First-principles data

compound & space group & case & method & remark & result & measured \\
\hline
GaInS$_{2}$ & - & ultrathin sheet, 2L, θ = 180°, S atop In & PET-OMAD-S+D3(BJ) (machine-learned potential) & - & interlayer binding energy E$_{b}$ of the two sheets 0.435 J/m2 & - \\
hexagonal-diamond germanium & - & - & PET-OMat-S (machine-learned potential) & - & average volume per atom 24.0 Å³ per atom & Ge (Fd-3m): volume 22.64 Å³/atom (298 K, diffraction) \\
AgAuCs$_{2}$O$_{2}$ & C2/m & 1/1 SL & r²SCAN+D3(BJ) & - & average volume per atom 29.4 Å³ per atom & - \\
LaPd2Ga2 & P4/nmm & - & PBE & - & ΔE$_{f}$ -0.83 eV atom⁻¹ & - \\
Cu$_{3}$IrPt$_{2}$ & P3m1 & - & AM05 & doubtful: it includes the strain energy of another functional's geometry & ΔE$_{f}$ 0.04 eV atom⁻¹ & - \\
HfIn & Pnma & - & PBE & - & DOS near E$_{F}$ (about ±0.4 eV) 0.626 states/eV per atom & - \\
AgAuCd$_{2}$Mg$_{2}$ & P$\bar{6}$m2 & - & PBE & - & density ρ 7.968 g/cm^3; average nearest-neighbor distance ⟨d$_{NN}$⟩ 2.846 Å; unit cell dimension a 4.801 Å; lattice parameter c 6.037 Å; average distance d$_{avg}$ from Cd to the 11 nearest atoms 3.026 Å & - \\
BrClPd & R$\bar{3}$m & 4/4 SL & rev-vdW-DF2 & - & density ρ 5.465 g/cm^3; average nearest-neighbor distance ⟨d$_{NN}$⟩ 2.585 Å; unit cell dimension a 3.758 Å; lattice parameter c 66.13 Å; average distance d$_{avg}$ from Br to the 3 nearest atoms 2.641 Å; average distance d$_{avg}$ from Cl to the 3 nearest atoms 2.533 Å & - \\
Al$_{2}$AsGaP$_{2}$ & Imm2 & - & MS2 & doubtful & effective mass of electrons 0.33 m_e & - \\
TaS2 & - & sheet, two layers, parallel, S over S & LDA & - & work function Φ 5.34 eV & - \\
antimony(III) telluride (Sb$_{2}$Te$_{3}$) & - & ultrathin sheet, 2L, parallel, top-layer Te over bottom-layer Sb & MACE-MPA-0+D3(BJ) (machine-learned potential) & - & interlayer binding energy E$_{b}$ of the two sheets 0.455 J/m2 & - \\
TaMoSe4 & P-6m2 & - & SCAN & doubtful: it includes the strain energy of another functional's geometry & ΔE$_{f}$ -0.76 eV atom⁻¹ & - \\
PtSSe & - & ultrathin sheet, bilayer, 180° twist, Se on top of Se & PBE+D3(BJ) & - & unit cell dimension a 3.628 Å; average nearest-neighbor distance ⟨d$_{NN}$⟩ 2.443 Å; vertical height h between the lowest and highest atoms 7.762 Å; spacing d between monolayer centers in the bilayer 5.201 Å & - \\
InGaNAs & Pmm2 & - & PBE & - & unit cell dimension a 3.616 Å; unit-cell parameter b 3.893 Å; lattice parameter c 5.527 Å; density ρ 5.837 g/cm^3; average nearest-neighbor distance ⟨d$_{NN}$⟩ 2.211 Å; average distance d$_{avg}$ from Ga to the 2 nearest atoms 2.076 Å & - \\
AlB$_{2}$N$_{4}$Sc & P3m1 & 3/3 SL & PBEsol & - & ΔE$_{f}$ -0.92 eV atom⁻¹ & - \\
Al$_{2}$AsP & P$\bar{4}$m2 & 1/1 SL & PBE & - & average volume per atom 22.1 Å³ per atom & - \\
ZrTi2PdSi4 & Pm & - & TPSS & - & DOS near E$_{F}$ (about ±0.4 eV) 0.594 states/eV per atom & - \\
tellurium trioxide (TeO$_{3}$) & R$\bar{3}$c & - & PBEsol & - & ΔE$_{f}$ -0.88 eV atom⁻¹ & formation enthalpy -352 kJ/mol \\
2H-tungsten diselenide & - & - & LDA & - & average volume per atom 19.5 Å³ per atom & volume 20.15 Å³/atom (diffraction) \\
MnFePtNi & P4mm & - & PBEsol & - & unit cell dimension a 2.676 Å; lattice parameter c 7.016 Å; density ρ 12.05 g/cm^3; average nearest-neighbor distance ⟨d$_{NN}$⟩ 2.528 Å; average distance d$_{avg}$ from Fe to the 12 nearest atoms 2.600 Å & - \\
CHfNZr & P4/mmm & - & SCAN & - & DOS near E$_{F}$ (about ±0.4 eV) 0.226 states/eV per atom & - \\
TiMo2RuN2 & Imm2 & - & r²SCAN & - & unit cell dimension a 4.214 Å; unit-cell parameter b 4.216 Å; lattice parameter c 7.955 Å; density ρ 8.668 g/cm^3; average nearest-neighbor distance ⟨d$_{NN}$⟩ 2.076 Å; average distance d$_{avg}$ from N to the 6 nearest atoms 2.105 Å & - \\
As$_{4}$CoMn & P2/m & - & PBEsol & - & DOS near E$_{F}$ (about ±0.4 eV) 0.436 states/eV per atom; spin polarisation of the electronic states near the Fermi level -42.09 %; maximum atom-resolved spin moment 0.619 Bohr magnetons & - \\
HfNbSe$_{8}$TaZr & Pm & 2/2 SL & r²SCAN+D3(BJ) & - & average volume per atom 23.4 Å³ per atom & - \\